DFT results

According to SevenNet-0 (machine-learned potential), C2S2Ti3Zr (P3m1) has an arithmetic mean of the Voigt and Reuss shear moduli of 84.49 GPa, a VRH Young's modulus of 217.8 GPa, a stiffness matrix element C11 of 259.5 GPa, a stiffness matrix element C12 of 110.7 GPa, a stiffness matrix element C13 of 129.6 GPa and a stiffness matrix element C33 of 295.7 GPa. According to AM05+SOC, 1T-vanadium diselenide (P-3m1) (under uniaxial strain of -2% in the [0001] direction) has a density of states within about 0.2 eV of the Fermi energy of 0.632 states/eV per atom, a highest spin moment of any atom of 0.684 μ_B and a largest absolute orbital contribution to an atom's magnetic moment of 0.006 μ_B. At the r²SCAN level, europium dicarbide (I4/mmm) (+1% isotropic strain within the (001) plane) shows a total magnetic moment per atom of 2.3 Bohr magnetons per atom. Experiment gives unstrained EuC2 (C2/c) a saturation moment per atom of 2.233 μB (ceramic, 2.5 K, vibrating sample magnetometry up to 14 T). At the PBEsol+SOC level, AgTiZn2 (Fm-3m) shows a density of states within about 0.2 eV of the Fermi energy of 0.622 states/eV per atom and an average band velocity magnitude at E_F of 3.325 10⁵ m/s. According to PBEsol, CdSeTe4Zn4 (R3m) has a directionally averaged hole effective mass (harmonic mean) of 0.202 m_e, an arithmetic mean of the Voigt and Reuss shear moduli of 21.49 GPa, a VRH Young's modulus of 56.33 GPa, a stiffness matrix element C11 of 81.53 GPa and a stiffness matrix element C12 of 33.91 GPa. At the HSE06 level, rhombohedral bismuth (R-3m) shows a density of states within about 0.2 eV of the Fermi energy of 0.052 states/eV per atom. According to CHGNet 0.3.0 (machine-learned potential), Bi5O12SbW (P1) (+3% isotropic strain within the (010) plane) has an elastic strain energy of 7.388 meV/atom and an average in-plane stress (σ_xx + σ_yy)/2 (tensile > 0) of 2.571 GPa. At the PET-OMat-S (machine-learned potential) level, Si5Ge3 (P-43m) shows a formation energy of 0.0 eV per atom. According to rSCAN, Rh3Ru (Pmmm) has a density of states within about 0.2 eV of the Fermi energy of 1.089 states/eV per atom and an average band velocity magnitude at E_F of 4.731 10⁵ m/s. At the optB88-vdW level, Al3NiSc3Si2 (P-62m) (remark: doubtful: it includes the strain energy of another functional's geometry) shows a formation energy of -0.7 eV per atom. According to r²SCAN, Ag3Te4V (P-43m) (+2% isotropic strain within the (110) plane) has a lowest zone-centre optic mode frequency (negative when imaginary) of 34.32 cm^-1. According to PBEsol, N6NbTa5 (I4/mmm) has a density of states within about 0.4 eV of the Fermi energy of 0.663 states/eV per atom, an arithmetic mean of the Voigt and Reuss shear moduli of 75.98 GPa, a VRH Young's modulus of 209.7 GPa, a highest zone-center phonon frequency of the computed cell of 669.1 cm^-1, a Poisson's ratio (Voigt–Reuss–Hill average) of 0.380 and a v_L (polycrystal) of 5.719 km s⁻¹.